Q: What does r2SCANh give for GaBrI2 [P-1] (at 4 GPa)?
A: The calculated lowest direct band-gap energy E$_{dir}$ is 2.662 eV.

Q: What does HSE12 give for MgHfN$_2$ [R-3m, No. 166]?
A: The calculated lowest direct band-gap energy E$_{dir}$ is 3.860 eV.

Task: estimate the GW (G0W0@r2SCAN) result for Ga$_4$C$_3$ [R-3m, No. 166] (+0.8% biaxial strain in the (0001) plane).
Answer: calculated lowest direct band-gap energy E$_{dir}$ 1.974 eV

Task: estimate the HSEsol result for Rb$_2$BeO$_2$ [I4/mmm, No. 139] (on the lattice of K2BeO2).
Answer: calculated lowest direct band-gap energy E$_{dir}$ 4.404 eV

Q: What does HSE06 give for ZrSiO4 [I41/amd] (+1.5% biaxial strain in the (110) plane)?
A: The calculated lowest direct band-gap energy E$_{dir}$ is 6.671 eV.

Q: What does PBE0 give for InSbS$_3$ [Cmc2$_1$, No. 36]?
A: The calculated lowest direct band-gap energy E$_{dir}$ is 2.314 eV.

Q: What does PBE0 give for monoclinic hafnium oxide (-2.4% uniaxial strain along [100])?
A: The calculated lowest direct band-gap energy E$_{dir}$ is 6.610 eV.
Experiment gives unstrained HfO2 (monoclinic, P21/c) a smallest direct gap of 5.61 eV (powder, 300 K, diffuse reflectance).

Q: What does r2SCAN+D3(BJ) give for LiZn$_2$ScO$_4$ [I-42m, No. 121] (on the lattice of LiZn2AlO4)?
A: The calculated lowest direct band-gap energy E$_{dir}$ is 3.623 eV.

Q: What does HSEsol give for indium phosphide [P4$_2$/mnm, No. 136]?
A: The calculated lowest direct band-gap energy E$_{dir}$ is 1.392 eV.
Measurements on InP (zincblende, F-43m) find a band gap of 1.34 eV (300 K, direct).

Task: estimate the HSE06+D3(BJ) result for ordered In$_{0.75}$Ga$_{0.25}$Se [R3m, No. 160] (+3% biaxial strain in the (0001) plane, other dimensions held).
Answer: calculated lowest direct band-gap energy E$_{dir}$ 0.625 eV, strain-induced change in total energy 15.06 meV/atom and ⟨σ$_∥$⟩ (tension positive) 2.811 GPa

Task: estimate the HSE06+D3(BJ) result for 3R-tungsten disulfide [R3m, No. 160] (-0.5% uniaxial strain along [11-20]).
Answer: calculated lowest direct band-gap energy E$_{dir}$ 2.366 eV
Measurements on unstrained WS2 (3R, R3m) find a smallest direct gap of 2.06 eV (77 K, A exciton transition energy, exciton binding not added).

Task: estimate the r2SCAN result for rhombohedral KNbO3 [R3m] (+2% biaxial strain in the (11-20) plane, other dimensions held).
Answer: calculated lowest direct band-gap energy E$_{dir}$ 3.869 eV

Task: estimate the HSE06 result for ordered Mg$_{0.25}$Cd$_{0.75}$S$_{0.75}$Se$_{0.25}$ [P3m1, No. 156] (at 2 GPa).
Answer: calculated lowest direct band-gap energy E$_{dir}$ 2.075 eV

Q: What does HISS give for ordered W$_{0.5}$Mo$_{0.5}$S$_{0.5}$Se$_{1.5}$ [Pmn2$_1$, No. 31]?
A: The calculated lowest direct band-gap energy E$_{dir}$ is 1.762 eV.

Q: What does TPSS give for BaPb$_2$V$_6$O$_{18}$ [C2, No. 5] (+1.5% shear strain between [001] and [010])?
A: The calculated lowest direct band-gap energy E$_{dir}$ is 2.851 eV.

Q: What does PBEsol+D3(BJ) give for SnBiF$_5$ [C2/c, No. 15]?
A: The calculated lowest direct band-gap energy E$_{dir}$ is 2.836 eV.

Task: estimate the M06-2X result for ordered In$_{0.25}$Ga$_{0.25}$Al$_{0.5}$Sb$_{0.5}$As$_{0.5}$ [Cm, No. 8] (+1.2% uniaxial strain along [010]).
Answer: calculated lowest direct band-gap energy E$_{dir}$ 3.471 eV

Task: estimate the evGW@r2SCAN result for Ga4Al2Sb3As3 [P-4m2].
Answer: calculated lowest direct band-gap energy E$_{dir}$ 1.138 eV

Task: estimate the PBEsol result for In2AlGaP2Sb2 [Cm] (-1.6% biaxial strain in the (010) plane).
Answer: calculated lowest direct band-gap energy E$_{dir}$ 0.519 eV

Q: What does HSEsol give for Mg$_2$Ga$_2$Se$_5$ [P-3m1, No. 164] (on the lattice of Mg2Al2Se5)?
A: The calculated lowest direct band-gap energy E$_{dir}$ is 1.374 eV.

Task: estimate the r2SCAN+D3(BJ) result for K$_2$NaAs [F-43m, No. 216].
Answer: calculated lowest direct band-gap energy E$_{dir}$ 1.186 eV

Q: What does LDA give for Ag$_2$ZnSiSSe$_3$ [Cm, No. 8] (-2.4% biaxial strain in the (100) plane, other dimensions held)?
A: The calculated lowest direct band-gap energy E$_{dir}$ is 0.712 eV.

Q: What does evGW0@PBEsol give for hafnium disulfide [R-3m, No. 166] (at 1 GPa)?
A: The calculated lowest direct band-gap energy E$_{dir}$ is 3.171 eV.

Q: What does HSE06 give for Cs3RbPd2Te4 [C2] (at 2 GPa)?
A: The calculated lowest direct band-gap energy E$_{dir}$ is 1.548 eV.